{"formula": "rock-salt HgSe", "sg": "Fm-3m", "case": "at 1.5 GPa", "xc": "mBEEF", "atomic volume [Å3/atom]": 23, "expt.": "HgSe (F-43m) at ambient pressure: volume = 28.15 Å³/atom (diffraction)"}
{"formula": "Ti5Al11", "sg": "#99", "case": "uniaxially strained by +3.6% along [110]", "xc": "hybrid DFT (HSE06)", "calculated Eg [eV]": 0.0}
{"formula": "LiAgAl2Sn2Se8", "sg": "#44", "case": "uniaxially strained by +1.5% along [001]", "xc": "GW (G₀W₀@PBEsol)", "photon energy at which the absorption coefficient reaches 10 μm⁻¹ [eV]": 2.695, "reflectance at 589 nm [%]": 24.55, "optical constant n at 589 nm": 2.917, "imaginary part of the refractive index at 589 nm": 0.351, "optical constant n at 193 nm": 2.092, "imaginary part of the refractive index at 193 nm": 2.297}
{"formula": "Sc2Se2Te", "sg": "#71", "case": "(001) biaxial strain, ε = +0.5%", "xc": "DFT (r2SCAN)", "hole conductivity effective mass (directional harmonic mean) [m₀]": 0.260, "E_strained − E_unstrained [meV per atom]": 0.509, "mean in-plane stress (negative in compression) [GPa]": 0.604}
{"formula": "Cd6S5Se", "sg": "#160", "case": "under 0.5 GPa", "xc": "DFT-PBEsol", "hole conductivity effective mass (directional harmonic mean) [m₀]": 0.322}
{"formula": "V4CrFe3", "sg": "#123", "xc": "DFT-PBEsol", "calculated Eg [eV]": 0.0}
{"formula": "TiFeNiZn", "sg": "#216", "xc": "hybrid DFT (HSE06)", "remark": "doubtful: it includes the strain energy of another functional's geometry", "formation energy [eV per atom]": 0.0}
{"formula": "GaBi", "sg": "#87", "xc": "DFT (r2SCAN)", "atomic volume [Å3/atom]": 26}
{"formula": "C7H9NO2S", "sg": "P1", "case": "-0.75% biaxial strain in the (100) plane", "xc": "rVV10", "remark": "doubtful: the cell isn't fully relaxed", "electron effective mass [m₀]": 1.85}
{"formula": "Sc2VAsO8", "sg": "#38", "case": "(001) biaxial strain, ε = +1.5%", "xc": "DFT (r2SCAN)", "calculated direct band gap [eV]": 3.553}
{"formula": "Mg4Au3Pb", "sg": "R-3m", "xc": "DFT (r2SCAN)", "atomic volume [Å3/atom]": 19}
{"formula": "NaIn2Cl3", "sg": "Immm", "xc": "DFT-PBEsol", "lowest zone-centre optic mode frequency (negative when imaginary) [cm-1]": -43.90, "direction-averaged optical dielectric constant": 4.989, "directionally averaged long-wavelength refractive index": 2.233}
{"formula": "AgGaSe2", "sg": "#72", "xc": "rev-vdW-DF2", "atomic volume [Å3/atom]": 23, "expt.": "AgGaSe2 (I-42d): volume = 24.26 Å³/atom (diffraction)"}
{"formula": "MoRuFe2", "sg": "#123", "xc": "revTPSS", "remark": "not the ground state; doubtful", "atomic volume [Å3/atom]": 12}
{"formula": "Mg3In2O6", "sg": "#160", "xc": "DFT (LDA)", "remark": "doubtful", "hole conductivity effective mass (directional harmonic mean) [m₀]": 2.340}
{"formula": "In7P5As2", "sg": "#119", "case": "(100) biaxial strain, ε = +4.5%", "xc": "hybrid DFT (HSE06)", "calculated direct band gap [eV]": 0.344}
{"formula": "Cs2RbCrF6", "sg": "#225", "xc": "MACE-MPA-0 (machine-learned potential)", "Voigt–Reuss–Hill shear modulus [GPa]": 13.23, "VRH Young's modulus [GPa]": 34.68, "elastic stiffness c11 [GPa]": 60.54, "elastic stiffness c12 [GPa]": 15.51, "elastic stiffness c44 [GPa]": 9.13, "Poisson's ratio (Hill)": 0.311}
{"formula": "Mg2CuAs2O8", "sg": "P-1", "xc": "AM05", "remark": "doubtful", "electron effective mass [m₀]": 4.56}
{"formula": "SrMnZnAs", "sg": "P4/nmm", "case": "on the lattice of SrMnZnP", "xc": "DFT (r2SCAN)", "density of states within about 0.2 eV of the Fermi energy [states/eV per atom]": 0.499, "spin polarisation near the Fermi level [%]": -21.99, "highest spin magnetic moment among all atomic sites [μB]": 2.235}
{"formula": "Hg5Se4Te", "sg": "R3m", "case": "-1.5% biaxial strain in the (0001) plane", "xc": "DFT (r2SCAN)", "E_strained − E_unstrained [meV per atom]": 3.433, "mean in-plane stress (negative in compression) [GPa]": -1.172}
{"formula": "CeY3Rh4P4", "sg": "#5", "case": "(001) biaxial strain, ε = +2%", "xc": "hybrid DFT (HSE06)", "calculated Eg [eV]": 0.0}
{"formula": "MnRhNiAl", "sg": "#47", "xc": "rMS-RPBEl", "calculated Eg [eV]": 0.0}
{"formula": "Al6N3As2Sb", "sg": "Cm", "xc": "SOGGA", "remark": "doubtful", "density of states within about 0.4 eV of the Fermi energy [states/eV per atom]": 0.127}
{"formula": "C4H6N4O4", "sg": "R-3", "xc": "MACE-MPA-0+D3(BJ) (machine-learned potential)", "remark": "doubtful: it relaxed to a cell whose proportions differ from the given one's by over 8%", "lowest zone-centre optic mode frequency (negative when imaginary) [cm-1]": 44.05}
{"formula": "Ba3ZrTi2O9", "sg": "#65", "case": "under 6 GPa", "xc": "vdW-DF3-opt1", "remark": "doubtful", "hole conductivity effective mass (directional harmonic mean) [m₀]": 1.324}
{"formula": "Sc2InGa2N5", "sg": "#2", "xc": "DFT (r2SCAN)", "atomic volume [Å3/atom]": 11}
{"formula": "Nb2S3Te", "case": "sheet, +0.8% uniaxial strain along a shortest lattice vector", "xc": "DFT-PBEsol", "calculated Eg [eV]": 0.0}
{"formula": "Y3PdZn2", "sg": "#123", "case": "uniaxially strained by -1.2% along [001]", "xc": "DFT (r2SCAN)", "lattice parameter a [Å]": 3.559, "lattice parameter c [Å]": 10.45, "ρ_calc [g/cm3]": 6.321, "average nearest-neighbor distance [Å]": 3.045, "minimum first-shell distance around Zn [Å]": 3.055, "distance from zinc to the furthest atom in its first coordination sphere [Å]": 3.559}
{"formula": "Ti4Ag3AuHg8", "sg": "I4/mmm", "xc": "MACE-MPA-0 (machine-learned potential)", "B0 [GPa]": 83}
{"formula": "Sc2FeCo3", "sg": "#166", "case": "(0001) biaxial strain, ε = +1.6%", "xc": "WC", "density of states within about 0.2 eV of the Fermi energy [states/eV per atom]": 1.120, "spin polarisation near the Fermi level [%]": -19.67, "highest spin magnetic moment among all atomic sites [μB]": 1.998}
{"formula": "Rb2TeSeS4", "sg": "P1", "case": "-2.4% uniaxial strain along [001]", "xc": "PET-OMat-S (machine-learned potential)", "E_strained − E_unstrained [meV per atom]": 0.618, "uniaxial tensile stress (negative in compression) [GPa]": -0.248}
{"formula": "Cd2Hg4S3Se3", "sg": "Cm", "xc": "hybrid DFT (HSE06)", "calculated direct band gap [eV]": 0.578}